Calculated properties

With GGA-PBEsol, we obtain for La<sub>3</sub>N<sub>3</sub>Ni (P4/mmm, tetragonal) an energy of formation of -1.2 eV/atom.

With HSE, we obtain for CoNiSn (P-62m, hexagonal) a volume of 14 Å³/atom. As measured, CoNiSn (P63/mmc) has a volume of 12.76 Å³/atom (diffraction).

With WC, we obtain for SnZrO3 (P4mm) a hole mass (harmonic mean over directions) of 0.519 m_e.

Calculations on C<sub>3</sub>Nb<sub>4</sub>Ti (P6<sub>3</sub>/mmc, hexagonal) (P = 8 GPa) with r²SCAN yield a volume of 13 Å³/atom.